Simulation summary

CuMn (P4/mmm), in the MnPd lattice / r²SCAN / net magnetic moment 0.00 μB/atom
cubic strontium ferrate(IV), (110) plane strained biaxially by +1.5% / GGA-PBEsol / net magnetic moment 0.69 μB/atom; vs experimental value: unstrained SrFeO3 (Pm-3m): saturation moment per atom = 0.7 μB (in a saturating field, 4 K, pulsed-field magnetization along [111])
CoCu<sub>2</sub>O<sub>4</sub>Sr (P4/mmm) / r²SCAN / net magnetic moment 0.31 μB/atom
TiWS2Te2 (P-6m2) / optPBE-vdW (remark: doubtful: the cells may be in different spin or electronic states, so their differences needn't come from the stated change) / net magnetic moment 0.03 μB/atom
EuMn<sub>2</sub>P<sub>2</sub> (P-3m1), in the EuMn<sub>2</sub>As<sub>2</sub> lattice / SOGGA / net magnetic moment 2.20 μB/atom
LiCo2Si (Fm-3m), on the lattice of LiRh2Si / GGA-PBEsol / net magnetic moment 0.00 μB/atom
MnNi<sub>2</sub>Pt (P4/mmm) / optB88-vdW / net magnetic moment 1.19 μB/atom
VZn<sub>3</sub> (Fm-3m) / PBEsol+SOC / net magnetic moment 0.56 μB/atom
MnPd<sub>2</sub>Sn (Fm-3m) / r²SCAN+rVV10 / net magnetic moment 1.09 μB/atom; vs experimental value: saturation moment per atom = 1.05 μB
Co<sub>2</sub>CuTi<sub>3</sub> (P4/mmm), (001) plane strained biaxially by -1.5% / r²SCAN / net magnetic moment 0.18 μB/atom
α-cobalt metal (P6<sub>3</sub>/mmc) / HSE (remark: doubtful: it relaxed to a cell whose proportions differ from the given one's by over 8%) / net magnetic moment 2.15 μB/atom; vs experimental value: saturation moment per atom = 1.7 μB (hcp)
CGa<sub>2</sub>Mn<sub>2</sub>Y (P4/mmm), ε_[100] = -1%, uniaxial / HSE / net magnetic moment 0.97 μB/atom
CoIn<sub>2</sub>Ir<sub>3</sub>Zr<sub>2</sub> (C222), (010) plane strained biaxially by +3% / r²SCAN+rVV10 / net magnetic moment 0.17 μB/atom
NdNi₄In (F4̄3m), on the lattice of NdNi4Cd / LDA+U / net magnetic moment 0.50 μB/atom
NNd<sub>3</sub>Pb (Pm-3m) / GGA-PBEsol / net magnetic moment 2.19 μB/atom
hexagonal Mn3Ge (P63/mmc), -2.25% uniaxial strain along [0001] / GGA-PBEsol / net magnetic moment 1.07 μB/atom; vs experimental value: unstrained Mn3Ge (D0_22, I4/mmm): saturation moment per atom = 0.23 μB (298 K, composition Mn3.4Ge)
Ni<sub>5</sub>Pt (P-6m2), (0001) plane strained biaxially by +1.5% / HSEsol / net magnetic moment 0.96 μB/atom
AlFeO<sub>2</sub>Sr<sub>6</sub> (Fm-3m), ε_[111] = -0.5%, uniaxial / r²SCAN (remark: doubtful: the cell isn't fully relaxed) / net magnetic moment 0.12 μB/atom
MgVO2 (C2/m), -1% uniaxial strain along [100] / PBEsol+U / net magnetic moment 0.00 μB/atom
EuIr<sub>2</sub>Ti<sub>2</sub> (I4/mmm), in the CaTi<sub>2</sub>Ir<sub>2</sub> lattice / GGA-PBEsol / net magnetic moment 1.43 μB/atom
Al<sub>2</sub>CoPt<sub>2</sub>RuTi<sub>2</sub> (C222) / TM / net magnetic moment 0.17 μB/atom
Ba<sub>2</sub>LaO<sub>6</sub>Ru (R-3), (0001) plane strained biaxially by -0.75% / r²SCAN (remark: not the ground state) / net magnetic moment 0.30 μB/atom
MnZn<sub>4</sub>Zr (F-43m) / HSE / net magnetic moment 0.22 μB/atom
Fe3CoNi2 (P4/mmm) / LDA+SOC / net magnetic moment 1.54 μB/atom